PBE run on wurtzite ZnS (P63mc) finished: E_f = -0.83 eV/atom; vs experiment: ZnS (phase not stated): formation enthalpy = -205.02 kJ/mol (298 K)
PBE+D3(BJ) run on TaNbO2S2 (Cm, no. 8) finished: E_f = -1.72 eV/atom
LAK run on SnGe2SeTe2 (P3m1, no. 156) (remark: doubtful: it includes the strain energy of another functional's geometry) finished: E_f = -0.06 eV/atom
r2SCAN run on NaLi3PbO4 (P-1, no. 2) finished: E_f = -1.67 eV/atom
PBE run on Si3SnGe2 (Cm, no. 8) finished: E_f = 0.09 eV/atom
PET-MAD-S 1.6 (machine-learned potential) run on Ge2BiSbTe2Se3 (Cm, no. 8) finished: E_f = -0.16 eV/atom
PET-OMat-S (machine-learned potential) run on ZnBi (Pbca, no. 61) finished: E_f = 0.13 eV/atom
PBE run on monoclinic Nb6C5 (remark: doubtful: it includes the strain energy of another functional's geometry) finished: E_f = -0.64 eV/atom
PBE run on In2GaAlAs4 (Cm, no. 8) finished: E_f = -0.32 eV/atom
SevenNet-0+D3(BJ) (machine-learned potential) run on Bi2Te3 (bismuth telluride) (R-3m, no. 166) finished: E_f = -0.25 eV/atom; vs experiment: formation enthalpy = -79.21 kJ/mol (powder, 298 K, EMF of concentration cells)
MACE-MPA-0+D3(BJ) (machine-learned potential) run on Hf3N2O3 (Cmcm, no. 63) finished: E_f = -2.93 eV/atom
PET-OMAD-S (machine-learned potential) run on ordered Si0.75Ge0.25 (Cc, no. 9) finished: E_f = 0.12 eV/atom
AM05 run on Tl2InSbS4 (I-42m, no. 121) finished: E_f = -0.16 eV/atom
LDA run on α-NiS (P63/mmc) (remark: doubtful: it includes the strain energy of another functional's geometry) finished: E_f = -0.49 eV/atom; vs experiment: formation enthalpy = -92.8 kJ/mol (NiAs type, 298 K)
PBE run on AlGaO3 (R3c, no. 161) (remark: doubtful: it includes the strain energy of another functional's geometry) finished: E_f = -2.36 eV/atom
MACE-MPA-0+D3(BJ) (machine-learned potential) run on In4GaSb5 (Imm2) finished: E_f = -0.05 eV/atom
PET-OMAD-S (machine-learned potential) run on Hg2P3Cl (C2/c, no. 15) finished: E_f = -0.24 eV/atom
MACE-MPA-0 (machine-learned potential) run on DyNbO4 (P2/c) finished: E_f = -3.29 eV/atom
PET-MAD-S 1.6 (machine-learned potential) run on CdSb4 (P21/c, no. 14) finished: E_f = 0.02 eV/atom
SevenNet-l3i5 (machine-learned potential) run on ordered Ge0.375Sn0.625 (Cm, no. 8) finished: E_f = 0.03 eV/atom
PBE run on ZnAl2Se4 (I-4) finished: E_f = -0.84 eV/atom
PBEsol run on CoB (cobalt monoboride) (Pnma, no. 62) finished: E_f = -0.47 eV/atom
MACE-MPA-0+D3(BJ) (machine-learned potential) run on Cd4SSeTe2 (Cm, no. 8) finished: E_f = -0.46 eV/atom
PBE run on ZrTi2Si3O12 (P1, no. 1) finished: E_f = -2.88 eV/atom
LDA run on BaPbSr2Hf4O12 (I4/mmm, no. 139) (remark: doubtful: it includes the strain energy of another functional's geometry) finished: E_f = -3.54 eV/atom
PET-OMAD-S (machine-learned potential) run on fluorite-type Al2Cu finished: E_f = -0.18 eV/atom; vs experiment: Al2Cu (θ, I4/mcm): formation enthalpy = -40.2 kJ/mol, or -0.139 eV/atom
AM05 run on V2CoNi3Sn2 (Pn-3m, no. 224) (remark: doubtful: it includes the strain energy of another functional's geometry) finished: E_f = -0.13 eV/atom
PET-OMat-S+D3(BJ) (machine-learned potential) run on Bi2Sb2SeTe5 (P2/m), sheet, 1 layer finished: E_f = -0.13 eV/atom
PBE+D3 run on Li2CdCl4 (Fd-3m, no. 227) finished: E_f = -1.66 eV/atom
LDA run on BeCdO2 (Pmn21, no. 31) finished: E_f = -1.98 eV/atom
r2SCAN run on Ba3SrAg8As8 (I4/mmm, no. 139) (remark: doubtful: it includes the strain energy of another functional's geometry) finished: E_f = -0.57 eV/atom
PBE+D3(BJ) run on Hf3S5Se (Cm, no. 8) finished: E_f = -1.64 eV/atom